Computed values

MoNa₄O₅ (C2/m)
functional: r2SCAN+rVV10
V/N: 13.6 Å3/atom
experimental value: MoNa4O5 (P-1): volume 12.72 Å³/atom (diffraction)

monoclinic RuP₄
functional: hybrid DFT (HSE06)
calculated minimum direct energy gap: 1.61 eV
experimental value: band gap 0.38 eV (r, CdP4 type, powder, 300 to 500 K, thermal gap, twice the resistivity activation energy, resistivity vs temperature)

VPdO₃ (Cmcm)
functional: DFT (r2SCAN)
remark: the magnetic order is undecided
largest local moment: 0.70 μB
saturation magnetic polarisation Js: 0.15 T
energetic preference for ferromagnetism over the lowest-lying alternative ordering: 0.0 meV per magnetic atom

V₂Li₂O₅ (Pmma)
functional: the learned potential PET-OMATPES, at its own relaxed structure and not DFT's
relaxed volume (MLIP only): 10.83 Å3/atom
formation energy from geometry optimization with a machine learning interatomic potential alone: -2.439 eV/atom
energy above hull after MLIP-only relaxation: 138 meV/atom

AuScGe (P6₃/mmc)
functional: DFT (PBE)
calculated electronic band gap: 0.00 eV

scheelite SrWO4 (I41/a), gap: HSE06, wavelength: 589, thickness: 500
functional: r2SCAN with independent particles and HSE06's gap, at 589 nm
n at 589 nm (for ħω < direct Eg): 1.94
birefringence at 589 nm (if below the direct band gap): 0.033

K2CoMnF6 (Fm-3m)
functional: DFT (r2SCAN)
crystallographic density Dx: 3.66 g/cm3
energy relative to competing phases: -3 meV/atom
atomization energy per atom: 4.31 eV/atom

ErMg3 (Fm-3m)
functional: DFT (PBE)
remark: 4f moments left out
total magnetic moment per atom: 0.00 Bohr magnetons per atom

In₂AgLiSe₄ (I4̄)
functional: r2SCAN+rVV10
total magnetic moment per atom: 0.00 Bohr magnetons per atom

Na2Ni2TeO6 (Pnma)
functional: r2SCAN+U
crystallographic density Dx: 4.95 g/cm3
energy relative to competing phases: -39 meV/atom

VFeMnO₅ (C2/c)
functional: a study of an altermagnet's splitting in HSE06 (with r2SCAN's k-mesh correction)
remark: from a coarse k-mesh
mean AM spin splitting at the HSE06 level: 0.119 eV

Ba2NBr (R-3m)
functional: r2SCAN+rVV10
crystallographic density Dx: 5.32 g/cm3
energy relative to competing phases: -52 meV/atom
atomization energy per atom: 4.18 eV/atom

BeLiPO₄ (Pna2₁)
functional: DFT (r2SCAN)
calculated electronic band gap: 7.21 eV

ZrPtGe (F-43m)
functional: DFT (PBE)
crystallographic density Dx: 9.98 g/cm3
energy relative to competing phases: -158 meV/atom
atomization energy per atom: 6.16 eV/atom

Ir2Pt5B (P-6m2)
functional: DFT (r2SCAN)
largest local moment: 0.11 μB
saturation magnetic polarisation Js: 0.05 T
magnitude of the spin polarization at the Fermi level: 4 %
energetic preference for ferromagnetism over the lowest-lying alternative ordering: 0.0 meV per magnetic atom

Zn₂CuK₃As₃ (P6̄2m)
functional: r2SCAN+rVV10
V/N: 25.4 Å3/atom